| Crystal | Symmetry | Case | Theory | V/N [Å^3/atom] | experiment |
|---|---|---|---|---|---|
| BeO | P42/mnm | -1.2% biaxial strain in the (100) plane | PET-OMat-S+D3(BJ) (machine-learned potential) | 7.1 | unstrained BeO (P42/mnm): volume 6.97 Å³/atom (diffraction) |